Computed values

crystal	symmetry	system	theory	remark	result	experimental value
ScPd2Ga4	R-3m	-	optB88-vdW	-	density of electronic states g(E) within roughly 0.2 eV on either side of the Fermi level 0.372 states/eV per atom	-
Au3In2 intermetallic	Fddd	-	SevenNet-l3i5 (machine-learned potential)	-	V/N 22.1 Å3/atom	-
Ta2MoGe2Si4	C2	-	MS2	doubtful: it includes the strain energy of another functional's geometry	ΔEf -0.30 eV/atom	-
strontium lutetium indium telluride Sr2LuInTe4	P2/m	lattice parameters set to Sr2LaInTe4 values	r2SCAN	-	nearest-neighbor distance averaged over all atoms 3.228 Å; ⟨d⟩ from the Lu site to its 6 NNs 3.162 Å	-
NaLiGeTeO6	R3	lattice parameters set to NaLiTiTeO6 values	PBEsol	-	average electron effective mass 0.46 mₑ	-
monoclinic ZrO2	P21/c	-	LDA	-	V/N 11.3 Å3/atom	volume 11.74 Å³/atom (diffraction)
indium gallium magnesium oxide InGaMgO4	R3m	(0001) plane strained biaxially by +1.6%	LDA	-	average electron effective mass 0.25 mₑ	-
ordered SnS0.75Se0.25	Amm2	under an applied pressure of 6 GPa	r2SCAN+rVV10	-	unit cell dimension a 7.941 Å; b-axis lattice constant 4.012 Å; lattice constant c 11.03 Å; crystallographic density Dx 6.142 g/cm³; nearest-neighbor distance averaged over all atoms 2.597 Å; shortest Se–neighbor distance in the first coordination shell 2.683 Å	-
TiRu4NiAl2 intermetallic	R-3m	-	r2SCAN	-	ΔEf -0.56 eV/atom	-
CuAl2PS2	I-4m2	-	r2SCAN	-	ΔEf -0.89 eV/atom	-
cubic Cs2AgSbCl6	-	-	vdW-DF-cx	-	calculated electronic band gap 1.26 eV	-
Ti2PtAl3 intermetallic	P63/mmc	-	EAM (force field)	doubtful: it relaxed to a cell whose proportions differ from the given one's by over 8%	lowest zone-centre optic mode frequency (negative when imaginary) -58.44 cm-1	-
beryllium manganese sulfide BeMnS2	I-42d	under an applied pressure of 4.5 GPa	mBEEF	-	photon energy at which the absorption coefficient reaches 10 μm⁻¹ 3.022 eV; reflectivity R(λ = 589 nm) 19.93 %; index of refraction at 589 nm 2.613; extinction coefficient κ (λ = 589 nm) 0.000; index of refraction at 193 nm 2.428; extinction coefficient κ (λ = 193 nm) 1.224	-
GdAgIn intermetallic	P-62m	-	PBEsol	-	net spin moment 2.39 μ_B/atom	-
RbAsS3	Immm	lattice parameters set to CsAsS3 values	PBEsol	-	average electron effective mass 0.99 mₑ	-
ZnSc2CSn	P4/mmm	-	PBEsol	-	V/N 16.7 Å3/atom	-
CoPt2Al4	C2/m	-	r2SCAN	-	density of electronic states g(E) within roughly 0.2 eV on either side of the Fermi level 0.354 states/eV per atom	-
Co2RuPd intermetallic	P21/m	-	r2SCAN	-	net spin moment 1.20 μ_B/atom	-
Cl	Pbca	under an applied pressure of 4 GPa	r2SCAN-L	-	calculated Eg^dir 2.193 eV	-
Cu2HgPbSeTe3	Cm	on the lattice of Cu2HgGeSeTe3	r2SCAN	-	density of electronic states g(E) within roughly 0.2 eV on either side of the Fermi level 0.155 states/eV per atom	-
Sc3Mn2IrSnGe2	Amm2	+4.5% uniaxial deformation along [010], cell otherwise fixed	PBEsol+DMFT	-	calculated electronic band gap 0.00 eV	-
Al2P4N3As3	Amm2	-	r2SCAN+D3(BJ)	-	V/N 17.4 Å3/atom	-
MnFe2Ga intermetallic	P4/mmm	-	PBEsol	not the ground state	ΔEf -0.04 eV/atom	-
copper silver aluminum telluride CuAgAl2Te4	P1	(001) biaxial strain, ε∥ = +3%, ε⊥ = 0	PBEsol	-	strain energy 17.27 meV per atom; half-trace of the in-plane stress tensor (compression negative) 3.048 GPa	-
Ti3Mo5 intermetallic	P4/mmm	lattice parameters set to Ti3Co5 values	mBEEF	-	density of electronic states g(E) within roughly 0.2 eV on either side of the Fermi level 0.781 states/eV per atom	-
CO2-III	Cmce	under an applied pressure of 6 GPa	HSE06+D3	-	V/N 11.2 Å3/atom	CO2 (Pa-3) at ambient pressure: volume 14.82 Å³/atom (150 K, diffraction)
Ta2TiSiC4	P3m1	(10-10) plane strained biaxially by -2%	r2SCAN	-	V/N 12.6 Å3/atom	-
mercury telluride HgTe	P63/mmc	under an applied pressure of 0.5 GPa	vdW-DF2	doubtful	average Fermi velocity 2.536 10⁵ m/s	-
MgAgAs-type TiPtGe	-	-	rSCAN	-	V/N 17.5 Å3/atom	-
ordered Mg0.125Hg0.5Zn0.375Te	P3m1	-	PET-MAD-S 1.6 (machine-learned potential)	-	elastic tensor component C44 11.49 GPa; Poisson's ratio (Voigt–Reuss–Hill average) 0.343; vL (polycrystal) 3.047 km/s; polycrystalline transverse sound velocity 1.490 km/s; θD from elastic constants 156.0 K	-
niobium tin telluride Nb2Sn3Te10	P-3m1	-	r2SCAN+rVV10	-	V/N 30.5 Å3/atom	-
niobium cobalt antimonide Nb2CoSb	P21/m	-	optPBE-vdW	-	density of electronic states g(E) within roughly 0.2 eV on either side of the Fermi level 0.881 states/eV per atom; spin polarization near the Fermi level 22.65 %; max. atomic spin moment ms 0.480 μB	-